We ran rSCAN on a sheet of HfSSe and found that its theoretical min. direct gap is 1.896 eV.
When Hg2Cd5SeTe6 in Imm2 is calculated with HSE06 hybrid DFT, the theoretical min. direct gap is 0.939 eV.
When YLaS3 in P3m1 (+2.4% [0001] uniaxial strain) is calculated with GW (G₀W₀@PBE), the theoretical min. direct gap is 3.322 eV. As measured, unstrained YLaS3 (P21/m) has a band gap of 2.0 eV (at an unstated temperature).
When wurtzite GaN in P63mc is calculated with DFT (PBE), the theoretical min. direct gap is 1.711 eV. As measured, GaN (P63mc) has a band gap of 3.4 eV (hexagonal).